- (112̄0)-oriented CuCrS₂ surface [R3m], 5.2 Å thick film: DFT-LDA largest atomic spin magnetic moment 3.352 Bohr magnetons
- MnSbS₂Br [C2/m]: GGA-PBEsol shortest interatomic distance d_min 2.458 Å
- ZnO, neutral H at an interstitial site, 36-atom cell, Zn-rich growth conditions: PET-OMat-S (machine-learned potential) formation energy E_f 1.0 eV
- 1T-HfS₂: HSE06+D3(BJ) computed largest gap near EF 1.642 eV, computed energy of the lowest unoccupied state relative to the highest occupied state 1.642 eV; vs measured: band gap = 1.96 eV (1T octahedral layered)
- GeSi5 [Imm2]: MACE-MPA-0 (machine-learned potential) mean atomic volume 21 Å³ per atom
- ZnCd₃S₄ [P4̄3m], neutral Cd self-interstitial, 32-atom supercell, elemental reference states: MACE-MPA-0 (machine-learned potential) formation energy E_f 2.4 eV
- RbAgC₂N₂ [R3̄]: GGA-PBE electron band mass 0.93 m_e
- Al₃AsP₂O₁₂ [C2]: HSEsol (remark: doubtful: it includes the strain energy of another functional's geometry) enthalpy of mixing ΔH_mix from the P3121 end members AlAsO₄ and AlPO₄ 0.802 meV/atom
- open-framework Si (Si24), neutral single vacancy (site 2 of 3), 36-atom supercell: HSE (remark: doubtful: the moment doesn't fit the electron count, so bands are partly filled on this k-mesh) computed energy of the lowest unoccupied state relative to the highest occupied state 0.000 eV, total spin moment ms of the cell 1.5 Bohr magnetons, largest atomic spin magnetic moment 0.182 Bohr magnetons
- (010)-oriented GeSiO₄ surface [Cc], 8.9 Å thick film: HSE06@PBE E_vac − E_VBM 9.8 eV
- PbO, sheet: GGA-PBEsol EA 2.0 eV
- Hg4TeSO8 [P2]: r²SCAN (remark: doubtful: it includes the strain energy of another functional's geometry) formation enthalpy -0.9 eV per atom
- Ge₄SSe₂Te, sheet: SevenNet-l3i5 (machine-learned potential) formation enthalpy -0.1 eV per atom
- (101)-oriented TlInSe₂ surface [I4/mcm], 7.6 Å thick film: DFT-LDA E_vac − E_VBM 5.1 eV
- (101̄0)-oriented wurtzite InSb surface [P6₃mc], 4.0 Å thick film: LAK computed band gap 1.4 eV; vs measured: bulk InSb (ZnS type, F-43m): band gap = 0.17 eV (298 K)
- CaMg9Fe2 [P6/mmm]: DFT-LDA (remark: doubtful: it includes the strain energy of another functional's geometry) formation enthalpy 0.2 eV per atom